Calculated properties

* cubic AuNi5Se8 (F-43m, No. 216): HSE12s DOS within ~0.4 eV of EF 0.463 states/eV per atom
* tetragonal MgBeGe2P4 (I-4, No. 82): HSE cell volume per atom 20 Å^3/atom
* monoclinic In6N5As (Cm, No. 8), neutral H interstitial, 36-atom host supercell: r²SCAN maximum displacement of a host atom from its unrelaxed position 0.606 Å
* Hf2As (P31m): optPBE-vdW DOS within ~0.4 eV of EF 0.746 states/eV per atom
* (110) orthorhombic Cu2HgGeSe2Te2 surface (Fmm2, No. 42), 14.9 Å slab: HSE (remark: doubtful) calculated Eg^dir 0.572 eV
* (110) tetragonal MgTaIr2 surface (P4/mmm, No. 123), 4.2 Å slab: DFT-LDA calculated bandgap energy 0.0 eV
* monoclinic ordered GaTe0.5S0.5 (Cm, No. 8), neutral Te-on-S antisite defect (site 3 of 3), 36-atom host supercell: r²SCAN+D3(BJ) mean radial shift ⟨Δr⟩ of the defect's first neighbours (negative if inward) 0.110 Å, maximum displacement of a host atom from its unrelaxed position 0.173 Å
* LaVO4 (P21/c): HSE calculated max. energy gap near EF 5.137 eV, calculated energy gap between occupied and unoccupied states 5.137 eV [observed: optical gap = 3.4 eV (roughly, from a Tauc plot that assumes an indirect gap, at room temperature, by diffuse reflectance, on a polycrystal)]
* ScZnIn2 (Cmcm), neutral H interstitial, 32-atom cell: r²SCAN+SOC DOS within ~0.4 eV of EF 0.390 states/eV per atom
* (10-10) hexagonal LaScNiP2 surface (P6_3mc, No. 186), 6.9 Å slab: HSE DOS within ~0.2 eV of EF 0.440 states/eV per atom
* Ca2Nb3O8 (C2/m), Sb substituting for Nb (site 2 of 2), 1 in 6: MACE-MPA-0 (machine-learned potential) substitution energy E_sub 3.3 eV
* (110) tetragonal MnCo2Al3 surface (P4/mmm, No. 123), 8.0 Å slab: GGA-PBEsol average distance from each atom to its closest neighbor 2.421 Å, slab thickness between the outermost nuclei 6.245 Å, shortest nearest-neighbor distance 2.379 Å
* Sc2AlP3 (C222): PET-OMAD-S (machine-learned potential) G_VRH 11.23 GPa, Young's modulus (Voigt–Reuss–Hill average) 32.03 GPa, highest phonon frequency at q = 0 for the cell used in the calculation 378.8 cm-1, Poisson's ratio (Voigt–Reuss–Hill average) 0.427, longitudinal sound speed in the polycrystalline material 5.983 km/s, transverse elastic wave velocity in the polycrystal 2.141 km/s
* lanthanum stannate pyrochlore, Nd substitutional on La, 1 out of 8: HISS calculated energy gap between occupied and unoccupied states 5.351 eV, net magnetic moment of the simulation cell (spin only) 3 μ_B, maximum local spin moment 2.875 μ_B
* orthorhombic WMoIrAg (Pmma, No. 51): DFT-LDA DOS within ~0.2 eV of EF 0.594 states/eV per atom
* Pd3V2S8, P substitutional on S (3-fold site) in a sheet, 3.12% P doping: GGA-PBEsol (remark: doubtful: the cells may differ in a second way, such as a distortion that only some of them made, so their differences needn't come from the stated change) avg. dopant–NN distance (3 neighbors) 2.288 Å
* ZrTi2Se6 (C2/m), sheet, 1 layer: vdW-DF3-opt1 workfunction 5.5 eV
* LaCu2InO4 (P-3m1), (11-20) surface, 7.2 Å film: HSE12s+SOC IP 4.9 eV
* monoclinic Pd4CuSn (C2/m, No. 12), neutral Pd vacancy (next to 2 Cu, 7 Pd and 3 Sn), 36-atom supercell, referenced to the pure elements: HSE (remark: doubtful: it includes the strain energy of another functional's geometry) defect formation enthalpy ΔHf 1.3 eV
* rhombohedral stannic selenide (R-3m, No. 166), two-dimensional crystal, layer count 5: rVV10 energy of cleavage 0.4 J/m²
* monoclinic ordered Sn0.25Ge0.75 (C2, No. 5), neutral Sn vacancy (site 1 of 2), supercell of 36 atoms, under tin-rich conditions: DFT-LDA (remark: doubtful: it includes the strain energy of another functional's geometry) defect formation enthalpy ΔHf 2.6 eV
* tetragonal La2Ni4AlP3 (P-4m2, No. 115): GGA-PBEsol DOS within ~0.4 eV of EF 0.560 states/eV per atom
* Sr4RuGaO8 (Cmmm), neutral O vacancy (next to 1 Ru), 28-atom cell: GGA-PBEsol (remark: not the ground state) maximum displacement of a host atom from its unrelaxed position 0.142 Å
* orthorhombic Cd5ZnSe5Te (Pmm2, No. 25), Ga substitutional on Cd (site 5 of 5), 1 out of 10: r²SCAN+D3(BJ)-ATM (remark: doubtful) net magnetic moment of the simulation cell (spin only) 0.111 μ_B, maximum local spin moment 0.028 μ_B